## ZnSiAsP [Cc]
HSE06 results
average volume per atom: 20.3 Å³ per atom

## AlB2-type manganese diboride
r²SCAN results
average volume per atom: 7.9 Å³ per atom
expt.: volume 7.92 Å³/atom (diffraction)

## PbAg$_2$GeS$_4$ [Ama2]
r²SCAN results
average volume per atom: 22.8 Å³ per atom

## Lu2O3 [Ia-3]
r2SCAN+rVV10 results
average volume per atom: 13.8 Å³ per atom
expt.: volume 14.04 Å³/atom (diffraction)

## Ga16Te8Se31S [Cm]
HSEsol results
average volume per atom: 25.7 Å³ per atom

## Pd$_9$LaBa$_2$ [R-3m]
r²SCAN results
average volume per atom: 19.9 Å³ per atom

## ZrSn2Se4 [Pbam]
r2SCAN+rVV10 results
average volume per atom: 28.5 Å³ per atom

## Mo$_4$W$_3$Ta$_2$ [P-3m1]
r²SCAN results
average volume per atom: 16.2 Å³ per atom

## Lu2MgSe4 [Fd-3m]
r2SCAN+rVV10 results
average volume per atom: 26.5 Å³ per atom

## Ti$_8$C$_4$N [R-3m]
r²SCAN results
average volume per atom: 12.2 Å³ per atom

## MoMn$_7$Li$_{16}$Te$_8$O$_{48}$ [R3]
r2SCAN+U results
average volume per atom: 9.5 Å³ per atom

## Cu$_{23}$Lu$_{24}$BO$_{72}$ [P-1]
r2SCAN+U results
average volume per atom: 10.9 Å³ per atom

## InBiSe [Pnma]
HSE06 results
average volume per atom: 31.9 Å³ per atom

## Cs$_2$Te$_3$ [Cmc2$_1$]
HSE06 results
average volume per atom: 47.5 Å³ per atom

## InCa$_2$N [P6$_3$/mmc]
r²SCAN results
average volume per atom: 23.0 Å³ per atom
expt.: InCa2N (Cmcm): volume 22.16 Å³/atom (diffraction)

## ZnMg$_8$N$_6$ [P-1]
r²SCAN results
average volume per atom: 12.5 Å³ per atom